{"compound": "cubic YbPdCu₄", "space_group": "F-43m", "method": "SOGGA11", "electronic DOS in a window of about ±0.4 eV centered on the Fermi energy [states/eV per atom]": 0.318}
{"compound": "hexagonal Ca₅Ir₃O₁₂", "space_group": "P-62m", "system": "substitutional lead on the calcium site (PbCa) (6-fold site), 1/10 substitution", "method": "mBEEF", "remark": "doubtful: it includes the strain energy of another functional's geometry", "energy of substitution [eV]": 4.24}
{"compound": "hexagonal Nb₄GaC₂P", "space_group": "P-6m2", "method": "optB88-vdW", "electronic DOS in a window of about ±0.2 eV centered on the Fermi energy [states/eV per atom]": 0.385}
{"compound": "tetragonal AuAg₅", "space_group": "P4/mmm", "system": "(110) slab, 6.1 Å thick layer", "method": "r2SCAN+SOC", "electronic DOS in a window of about ±0.2 eV centered on the Fermi energy [states/eV per atom]": 0.302}
{"compound": "monoclinic FePt₃Ga", "space_group": "C2/c", "system": "(010) slab, 21.7 Å thick layer", "method": "HSEsol", "remark": "doubtful: it includes the strain energy of another functional's geometry", "E_surf [J m-2]": 2.19}
{"compound": "L12 Ni₃Sn", "space_group": "Pm-3m", "system": "substitutional titanium on the tin site (TiSn), x_Ti = 25%", "method": "r2SCAN+rVV10", "electronic DOS in a window of about ±0.4 eV centered on the Fermi energy [states/eV per atom]": 0.699}
{"compound": "orthorhombic rubidium metavanadate", "space_group": "Pbcm", "system": "(010) slab, 11.3 Å thick layer", "method": "r2SCAN", "theoretical minimum direct band gap [eV]": 3.277, "observed": "bulk RbVO3 (Pbcm): band gap 3.1 eV (powder, 295 K, diffuse reflectance)"}
{"compound": "monoclinic MgHg₄Se₂S₂Te", "space_group": "C2", "method": "SevenNet-0+D3(BJ) (machine-learned potential)", "enthalpy of formation [eV per atom]": -0.40}
{"compound": "monoclinic Al₄BN₄P", "space_group": "Cm", "method": "PET-OMat-S (machine-learned potential)", "highest Gamma-point phonon wavenumber of the calculated cell [cm⁻¹]": 865.6}
{"compound": "Ag4Al3", "space_group": "Immm", "system": "(100) surface, 6.1 Å film", "method": "r2SCAN", "nearest-neighbor distance averaged over all atoms [Å]": 2.664, "film thickness measured between the outermost atomic centers [Å]": 4.742, "separation of the closest pair of atoms [Å]": 2.619}
{"compound": "SrMgGa₄", "system": "(10-10)-cut slab, approximately 12 Å thick, indexed in the ordered unit cell, with Pb on the outermost Ga sites", "method": "PBEsol", "nearest-neighbor distance averaged over all atoms [Å]": 2.849, "thickness between the outermost atoms [Å]": 10.90, "first-neighbor distance from a substitutional site to the film's host atoms [Å]": 2.859}
{"compound": "tetragonal Co₂NiAg", "space_group": "I4/mmm", "system": "substitutional lithium on the silver site (LiAg), 1/9 substitution", "method": "r2SCAN", "electronic DOS in a window of about ±0.4 eV centered on the Fermi energy [states/eV per atom]": 0.854, "spin polarization near the Fermi level [%]": -69.42, "largest on-site spin moment [μB]": 2.028}